Calculated properties

Compound, Symmetry, Case, measured, Method, Result
tetragonal WSi2, I4/mmm, under -3.6% of biaxial strain in the (001) plane, "unstrained WSi2 (tetragonal, I4/mmm): a = 3.212, c = 7.88 Å", DFT-PBEsol, lattice constant a 3.089 Å; lattice constant c 7.941 Å
ordered YSc0.5In0.5N2, R3m, -, -, DFT-PBEsol, lattice constant a 3.350 Å; lattice constant c 32.21 Å; density 6.263 g/cm³; mean distance to the nearest neighbour 2.332 Å; shortest distance between two atoms 2.261 Å
FeB, Cmcm, "Cr substituting for Fe, 8.33% Cr", -, DFT-PBEsol, lattice constant a 2.857 Å; lattice constant b 7.456 Å; lattice constant c 2.939 Å; mean distance from the doped site to its 7 nearest neighbours 2.138 Å; change in volume per atom 0.995 %
Sc2Pt3Si2, Pbam, -, "a = 6.349, b = 8.68, c = 4.032 Å (298 K, diffraction, on the paper's own axes)", DFT-PBE, lattice constant a 6.415 Å; lattice constant b 8.741 Å; lattice constant c 4.068 Å
rock-salt AlAs, Fm-3m, "Cd substituting for Al, 1 in 16", -, DFT-r2SCAN, lattice constant a 5.284 Å; mean distance from the doped site to its 6 nearest neighbours 2.757 Å; change in volume per atom 1.448 %
ordered Sn0.5Ge0.5, Imm2, "tin-site indium (In_{Sn}) (site 1 of 5), doped with 10% indium", -, DFT-r2SCAN, lattice constant a 4.269 Å; lattice constant b 4.325 Å; lattice constant c 31.18 Å; mean distance from the doped site to its 4 nearest neighbours 2.709 Å; change in volume per atom -0.316 %
Al3Mo3Ti, R3, "titanium-site zirconium (Zr_{Ti}), substitution level 1/5", -, DFT (LDA), lattice constant a 11.69 Å; lattice constant c 2.688 Å; mean distance from the doped site to its 11 nearest neighbours 2.802 Å; change in volume per atom 1.167 %
Cd3SnTe4, P4/mmm, "Bi substituting for Sn, 1 in 4", -, DFT-r2SCAN, lattice constant a 4.359 Å; lattice constant c 12.33 Å; change in volume per atom 0.747 %
Ni3Sn4, C2/m, -, "a = 12.214, b = 4.06, c = 5.219 Å (diffraction, on the paper's own axes), density 8.64 g/cm³", DFT-PBEsol, lattice constant a 12.12 Å; lattice constant b 4.034 Å; lattice constant c 5.187 Å; density 8.838 g/cm³; mean distance to the nearest neighbour 2.570 Å; β of the conventional cell 105.3 °
Al3Cu, P-3m1, -, -, DFT-PBEsol, lattice constant a 2.796 Å; lattice constant c 8.724 Å
Ir2Si2Zn, P-3m1, -, -, DFT-PBE, lattice constant a 4.001 Å; lattice constant c 5.493 Å; density 11.03 g/cm³; mean distance to the nearest neighbour 2.421 Å; shortest distance between two atoms 2.381 Å
CsGaS2-mC16, C2/c, -, "a = 7.388, b = 12.128, c = 5.899 Å (monoclinic KFeS2 type, chains, single crystal, 293 K, single-crystal XRD, on the paper's own axes)", DFT-PBE, lattice constant a 7.741 Å; lattice constant b 12.40 Å; lattice constant c 6.008 Å; density 3.332 g/cm³; mean distance to the nearest neighbour 2.676 Å; β of the conventional cell 112.9 °